First-principles data

DFT (PBEsol) run on PbSrK2Si2O7 (No. 143) finished: volume = 17 A^3/atom
DFT (r2SCAN) run on ε-Ti2N finished: volume = 12 A^3/atom; vs expt.: volume = 12.37 Å³/atom (diffraction)
DFT (PBEsol) run on Ag4WO5 (I4/m), -2% biaxial strain in the (001) plane finished: volume = 13 A^3/atom
MACE-MPA-0 (machine-learned potential) run on Sr3MgO4 (Pm-3m) finished: volume = 16 A^3/atom
PBEsol+D4 run on CO2 (No. 166), under 1 GPa pressure finished: volume = 13 A^3/atom; vs expt.: CO2 (Pa-3) at ambient pressure: volume = 14.82 Å³/atom (150 K, diffraction)
MACE-MPA-0 (machine-learned potential) run on MgZnSc4Se8 (F-43m) finished: volume = 25 A^3/atom
DFT (r2SCAN) run on Mn5Ta4Ti (No. 123) finished: volume = 14 A^3/atom
AM05 run on Pd3NbGe2 (No. 194) finished: volume = 15 A^3/atom
vdW-DF3-opt1 run on GeIn4STe6 (No. 164) finished: volume = 29 A^3/atom
DFT (r2SCAN) run on SnPd5As2 (No. 71) finished: volume = 17 A^3/atom
DFT (LDA) run on SnC (P-4m2) finished: volume = 17 A^3/atom
HISS run on orthorhombic Mo2C, ε_biax = +1.5% in the (100) plane finished: volume = 12 A^3/atom
PET-OMat-S (machine-learned potential) run on PtPdCe4N4 (No. 65) finished: volume = 16 A^3/atom
DFT (PBEsol) run on Al2Pt2LaLi (No. 164) finished: volume = 18 A^3/atom
rMS-RPBEl run on HgZnAg2Pd4 (No. 123) finished: volume = 16 A^3/atom
DFT (r2SCAN) run on rammelsbergite (NiAs2) (Pnnm) finished: volume = 16 A^3/atom; vs expt.: volume = 16.29 Å³/atom (diffraction)
PET-OMat-S (machine-learned potential) run on AlNb3 (No. 123) finished: volume = 18 A^3/atom
SevenNet-l3i5 (machine-learned potential) run on BaSr2Ti3O9 (P-3m1) finished: volume = 13 A^3/atom
rVV10 run on CSe2 (No. 136), under 2 GPa pressure finished: volume = 25 A^3/atom
DFT (PBEsol) run on FeSn2TaO8 (Immm) (remark: not the ground state) finished: volume = 12 A^3/atom
PET-MAD-S 1.6 (machine-learned potential) run on Al3LaMg4 (No. 123), ε_biax = -1% in the (100) plane finished: volume = 24 A^3/atom
GFN1-xTB (tight binding) run on ordered In0.25Ga0.75P (No. 156) finished: volume = 23 A^3/atom
DFT (r2SCAN) run on Nb2SrBa3O9 (No. 164), +2.4% uniaxial strain parallel to [11-20] finished: volume = 16 A^3/atom; vs expt.: unstrained Nb2SrBa3O9 (P63/mmc): volume = 16.33 Å³/atom (diffraction)
BEEF-vdW run on Bi2Te3-type In2Te3 finished: volume = 33 A^3/atom; vs expt.: In2Te3 (F-43m): volume = 35.18 Å³/atom (diffraction)
DFT (r2SCAN) run on Cd3Ag3Mg2 (No. 187) finished: volume = 19 A^3/atom
SevenNet-l3i5+D3(BJ) (machine-learned potential) run on Hf3TiO8 (I-42m) finished: volume = 11 A^3/atom
DFT (r2SCAN) run on Pb3Cd2Se5 (R-3m), -1% uniaxial strain along [11-20] finished: volume = 27 A^3/atom
rVV10 run on ordered ZrTe1.25S0.75 (No. 8) finished: volume = 29 A^3/atom
hybrid DFT (HSE06) run on GaCuNi3Ca2Si (No. 156) finished: volume = 18 A^3/atom
hybrid DFT (HSE06) run on Co3V (No. 194) finished: volume = 10 A^3/atom; vs expt.: Co3V (P6/mmm): volume = 11.21 Å³/atom (diffraction)
DFT (PBEsol) run on Ga2SiSe (No. 39) finished: volume = 23 A^3/atom
TM run on YRh2B2C (I4/mmm), at 10 GPa finished: volume = 12 A^3/atom